Computed values

Compound; Symmetry; System; Functional; Remark; Result; expt.
Ba3In2O5Cl2; I4/mmm; -; DFT (r2SCAN); -; average volume per atom 18.9 Å³ per atom; volume 18.64 Å³/atom (diffraction)
Ti2Ni-type Hf2Co; -; -; DFT (r2SCAN); -; "shear modulus 55 GPa; Young's modulus E 146 GPa"; -
Li4SrP2; R-3m; -; diffusion Monte Carlo on cohesion (with LDA's fixed nodes, against r²SCAN); -; ΔE_coh (DMC − DFT) -0.01 eV atom⁻¹; -
half-Heusler VRuSb; -; (110) surface; DFT (r2SCAN); -; E_vac − E_VBM 4.41 eV; -
Li3CuV4O12; C2; -; the RPA on the volume (on r²SCAN's orbitals); -; RPA equilibrium volume 12.06 Å³ per atom; -
CuPt-ordered GaAlAs2; -; (01-15) surface; DFT (r2SCAN); may be polar; surface energy σ 1.05 J/m²; -
TaNiP; P-62m; -; DFT (r2SCAN); -; enthalpy of formation -0.74 eV atom⁻¹; -
SrInF5; C2/c; -; DFT (r2SCAN); -; "shear modulus 40 GPa; Young's modulus E 104 GPa"; -
MgMo3S4; P-1; -; DFT (r2SCAN); -; "shear modulus 50 GPa; Young's modulus E 127 GPa"; -
LaNb4O6; P4/mmm; -; DFT (r2SCAN); -; "shear modulus 115 GPa; Young's modulus E 293 GPa"; -
Ca3Pd4Si4; Immm; -; DFT (r2SCAN); -; total magnetic moment per atom 0.00 μB/atom; -
HgGeTe; Pnma; -; r²SCAN+rVV10; -; "crystallographic density D_x 7.35 g/cc; energy above the lowest-energy combination of other phases 66 meV/atom; cohesive energy (E_coh) 2.48 eV atom⁻¹; N(E_F) 0.01 per eV per atom"; -
TaWO5; P-1; -; evGW0 from r²SCAN; -; smallest direct gap from eigenvalue self-consistent GW0 1.45 eV; -
La3Te4; I-43d; -; DFT (PBEsol); -; theoretical band-gap energy 0.00 eV; -
Hg2ZnS3; Cmc2_1; (100) surface; r²SCAN+rVV10; -; surface energy σ 0.36 J/m²; -
ZrGe; Pnma; -; DFT (r2SCAN); -; total magnetic moment per atom 0.00 μB/atom; -